DFT results

PBEsol gives AgCuIn2 [P-3m1, trigonal] an elastic stiffness coefficient c13 of 65.13 GPa, an elastic stiffness coefficient c33 of 117.2 GPa, an elastic stiffness coefficient c44 of 33.88 GPa, an unscreened plasma energy averaged over polarisation directions of 8.381 eV, a basal-plane Drude plasma energy ħω_p of 8.738 eV and a c-axis Drude plasma frequency of 7.616 eV. PBE predicts that zircon-type LuO4V has a ΔEf of -3.0 eV atom⁻¹. In experiments on unstrained BaS (NaCl type, Fm-3m), the smallest direct gap is 3.94 eV (single crystal, 2 K, direct gap at X point). r2SCAN predicts that B1 BaS ((001)-plane biaxial strain: +0.5%) has a theoretical minimum direct band gap of 2.695 eV. r2SCAN predicts that CaNi2Si2 [I4/mmm, tetragonal] (in the LaNi2Si2 lattice) has a theoretical energy band gap of 0.0 eV. Experiment gives CTa (fcc, Fm-3m) at ambient pressure a resistivity of 30 μΩ cm (pyrolytic deposit). r2SCAN gives rock-salt CTa [Fm-3m, cubic] (10 GPa) a room-temperature resistivity of 16 uOhm cm. As measured, unstrained Rb2S (Fm-3m) has a volume of 37.31 Å³/atom (diffraction). PBE+D3(BJ) gives antifluorite Rb2S [Fm-3m] (+1.6% biaxial strain in the (001) plane) an atomic volume of 39 Å3/atom. HSE06@PBE predicts that CaMgO2 [R-3m, rhombohedral] has a theoretical energy band gap of 6.2 eV. r2SCAN predicts that LaRhSi3 [I4mm, tetragonal] (in the LaRhGe3 lattice) has a c-axis resistivity–mean free path product of 18.43 10⁻¹⁶ Ω m².